| Compound | Symmetry | System | Functional | Remark | Result | measured |
|---|---|---|---|---|---|---|
| BiSbTe3 | - | 2D sheet | HSE06 | - | valence band maximum below the vacuum level 5.50 eV | - |
| rock-salt LiCl | Fm-3m | - | B3LYP+D3(BJ) | - | calculated smallest valence-to-conduction band gap at the same k-point 8.411 eV | band gap = 9.4 eV |
| TiTa3Ru4 | Cmmm | - | PET-OMat-S (machine-learned potential) | - | atomic volume 15.6 Å3/atom | - |
| MnFe | #123 | - | LDA | doubtful; without LO-TO splitting | ω_max(Γ) 183 cm^-1 | - |
| wurtzite AlSb | P63mc | -1.5% uniaxial strain along [0001] | RPBE+D3 | - | calculated band gap 0.94 eV | unstrained AlSb (F-43m): band gap = 1.63 eV (300 K) |
| ordered Sc0.5Ga0.5N | #123 | - | PBEsol | - | atomic volume 10.5 Å3/atom | - |
| Ta2NbSi6 | C222 | +2% biaxial strain in the (001) plane | WC | - | calculated band gap 0.00 eV | - |
| Hf3SSe5 | P3m1 | at 1 GPa | PBE0 | - | calculated smallest valence-to-conduction band gap at the same k-point 2.654 eV | - |
| Ca6SnPbO2 | Fm-3m | - | PBE | - | formation energy from the elements -1.60 eV atom⁻¹ | - |
| PtAs2O6 | #162 | - | WC | - | formation energy from the elements -0.83 eV atom⁻¹ | - |
| ReSSe | #187 | - | r2SCAN+rVV10 | - | atomic volume 19.4 Å3/atom | - |
| Hg2ZnTe3 | #119 | - | PET-MAD-S 1.6 (machine-learned potential) | - | arithmetic mean of the Voigt and Reuss shear moduli 15.56 GPa; Young's modulus (Voigt–Reuss–Hill average) 41.54 GPa; elastic stiffness coefficient c11 66.19 GPa; elastic stiffness coefficient c12 22.32 GPa; elastic stiffness coefficient c13 36.18 GPa; elastic stiffness coefficient c33 56.18 GPa | - |